First-principles data

According to GW (G₀W₀@PBE), ScNbO4 (P-4m2) (at 3 GPa) has a calculated direct gap E_g,dir of 3.254 eV. As measured, ScNbO4 (monoclinic wolframite-type, P2/c) at ambient pressure has a band gap of 4.8 eV (powder, UV-vis diffuse reflectance).

According to PBE, Al1 In1 N8 Y6 (C2/m, no. 12) (+0.75% uniaxial strain along [100]) has a calculated direct gap E_g,dir of 0.874 eV.